Simulation summary

HSE06 gives RbMn2AsS (I4mm) a cell volume per atom of 25.4 Å^3/atom.
r2SCAN gives Mn5NiRhPd intermetallic (No. 123) a cell volume per atom of 14.2 Å^3/atom.
r2SCAN predicts that K2CuNbS4 (potassium copper niobium sulfide) (No. 70) has a cell volume per atom of 26.5 Å^3/atom. In experiments on it, the volume is 26.50 Å³/atom (diffraction).
r²SCAN+rVV10 gives Sr(OH)2 (No. 62) a formation energy of -2.01 eV atom⁻¹. In the lab, it shows a formation enthalpy of -959.4 kJ/mol, or -1.989 eV/atom (298 K).